First-principles data

DFT (r2SCAN) gives the (103) MgGaAlGeAs₄ surface in I-4 a surface energy of 0.8 J/m^2.
phonons alone in r2SCAN, at 300 K gives β-brass (CuZn) in Pm-3m (spin-orbit: if heavy) a phonon contribution to the electrical resistivity at 300 K of 3.93 μΩ cm and an electron MFP at 300 K (r²SCAN, incl. SOC correction if any) of 18.7 nm. As measured, it has a resistivity of 5 μΩ cm.
DFT (r2SCAN) predicts that Li3Ag5Si4P8 in P1 has a modulus of elasticity in shear of 37 GPa and an E of 95 GPa.
r2SCAN+U gives TiTa₂O₆ in P4₂/mnm a modulus of elasticity in shear of 89 GPa and an E of 233 GPa.
r2SCAN+rVV10 gives BaTeF₆ in P2₁ a mean atomic volume of 15 Å3/atom. In the lab, BaTeF6 (Fdd2) shows a volume of 16.11 Å³/atom (diffraction).
hybrid DFT (HSE06) predicts that KGeH₃ in Pnma has a computed minimum vertical gap between the valence and conduction bands of 3.74 eV.
r2SCAN+U predicts that Fe2TiO5 in P-1 has a min. optical phonon freq. (Γ point) of 111 cm-1.
hybrid DFT (HSE06) gives Bi₄CuRh₄SnIr₃Te₃Se₈ in R3 a computed minimum vertical gap between the valence and conduction bands of 0.87 eV.
DFT (r2SCAN) gives HoCoSi in Pnma a charge-current spin polarization P_j (majority spin positive) of 0.00 %, a lowest intraband plasma frequency over all polarization directions of 1.91 eV, a highest Drude plasma frequency along any direction of 2.54 eV, a resistivity–MFP product of 22.6 10⁻¹⁶ Ω m², a resistivity–mean free path product along the most favorable axis of 18.2 10⁻¹⁶ Ω m² and a resistivity × electron MFP, worst axis of 29.5 10⁻¹⁶ Ω m².
DFT (r2SCAN) gives 15R-ZnS a mean atomic volume of 20 Å3/atom. When ZnS (R3m) is measured, the volume is 19.85 Å³/atom (15-layer polytype, diffraction).
DFT (r2SCAN) gives Sc2O in C2/c a r2SCAN square-wire resistivity ρ (w = 8 nm, T = 300 K) of 56.4 μΩ cm.
DFT (r2SCAN) gives the (20-21) BaGeO₃ surface in P6₃cm a surface energy of 0.8 J/m^2.
DFT (r2SCAN) gives Zr₃O₄ in P-4m2 an E_form of -3.2 eV atom⁻¹.
r2SCAN+rVV10 gives Bi8Te9 in R-3m a net magnetic moment μ of 0.0 Bohr magnetons per atom.
DFT (r2SCAN) predicts that KMn₄As₃ in P4/mmm has a mass per unit volume of 4.55 g/cm³, a decomposition energy (negative if stable) of -38 meV/atom and an atomisation energy per atom of 3.36 eV atom⁻¹.
r2SCAN+rVV10 gives LiSb₄Se₄S₄ in F-43m a modulus of elasticity in shear of 12 GPa and an E of 33 GPa.
r2SCAN+rVV10 gives ZnCoS₂ in P-4m2 a Λ at κ_cum/κ_L = 0.5 (r2SCAN phonon BTE, 300 K) of 332.5 nm and a 4ph scattering rate Γ_4ph normalised by the total rate for heat-carrying modes at 300 K (BTE with r2SCAN force constants) of 20.3 %.
DFT (r2SCAN) gives DyRhGa₅ in P4/mmm (remark: 4f moments left out) a net magnetic moment μ of 0.0 Bohr magnetons per atom.
r2SCAN+U gives BiFe₂SbO₆ in R3 an E_form of -1.5 eV atom⁻¹.
anisotropic Eliashberg theory in PBEsol predicts that B19 MoRh in Pmma has an anisotropic Eliashberg T_c of 2.0 K. As measured, MoRh (phase not stated) has a superconducting temperature of 1.97 K.
DFT (r2SCAN) gives the (110) surface of HfZr2N4 in Imma a surface energy of 1.3 J/m^2.
DFT (r2SCAN) gives the (001) surface of NaLiBeF4 in I-4 an ionization potential of 9.1 eV.
DFT (r2SCAN) predicts that PdScTe in F-43m (wavelength: 633, thickness: 10) has a b* of -8, a chroma C* of 9, a total solar absorptance of a smooth, flat surface of 55 %, a luminous transmittance in daylight (10 nm film) of 57 %, a width of the hyperbolic energy window of 0.00 eV and a polarization-dependent reflectance difference (633 nm) of 0 points.
r2SCAN+rVV10 predicts that SrY₂Te₄ in P2/m has an E_form of -1.8 eV atom⁻¹.
DFT (r2SCAN) gives Rb₃Cu₅O₄ in P-1 a net magnetic moment μ of 0.0 Bohr magnetons per atom.
isotropic Eliashberg theory in PBEsol predicts that Nb₄C₃N in Pm-3m has a superconducting critical temperature T_c from the isotropic Eliashberg equations of 19.5 K.
Boltzmann equation in r2SCAN gives pyrochlore Nd₂Zr₂O₇ (temperature: 300) a κ_l,avg at T = 300 K (r²SCAN) of 1.76 W/(m·K), a worst-direction phonon thermal conductivity k_ph at 300 K (Boltzmann transport, r2SCAN) of 1.76 W/(m·K), a κ_L anisotropy (max/min) at 300 K from the r²SCAN phonon BTE of 1.00, a mean phonon Γ/ω (r2SCAN, 300 K) of 7.4 % and a coherence fraction κ_C/(κ_P + κ_C) at 300 K from r2SCAN BTE calculations of 33.00 %. Measurements on Nd2Zr2O7 (Fd-3m) find a thermal conductivity of 1.6 W/(m K).
r2SCAN+rVV10 predicts that SnP₂Se₃S₃ in R3 has a conduction-band density of states effective mass of 0.37 mₑ, a DOS effective mass m_d* for holes of 3.59 mₑ, a smallest vertical gap to the next band up among states near the conduction band edge of 1.97 eV, a m*_e along the lightest axis of 0.27 mₑ, an effective electron mass m_n* in the direction of largest mass of 0.92 mₑ and an abs(E_c↑ − E_c↓) of 0.00 eV.
DFT (r2SCAN) predicts that AgAsS in Pnma has an e-ph coupling parameter for 0.05 doped holes per atom using the r²SCAN functional of 0.28, a logarithmic average phonon frequency ω_log at 0.05 holes per atom in r2SCAN of 7.9 meV, a r2SCAN superconducting transition temperature from anisotropic theory with 0.05 holes per atom of 0.0 K and a SC transition temperature (r2SCAN, hole-doped, 0.05 h⁺/atom) of 0.0 K.
r2SCAN+rVV10 predicts that the (110) Ca₉Zr₅Sn₄N₁₈ surface in C2/m has an ionization potential of 4.0 eV.
DFT (r2SCAN) gives HfSn₆S₈ in Fm-3m an E_form of -0.7 eV atom⁻¹.
DFT (r2SCAN) predicts that Li₃Mg₃Pd₃Si₂P in Imm2 has a width of the hyperbolic energy window of 0.00 eV, a chroma C* of 13, a perceptual lightness L* of 59, a CIELAB a* of 0.00, a b* of -13 and a minimum ħω_p over polarizations of 3.78 eV.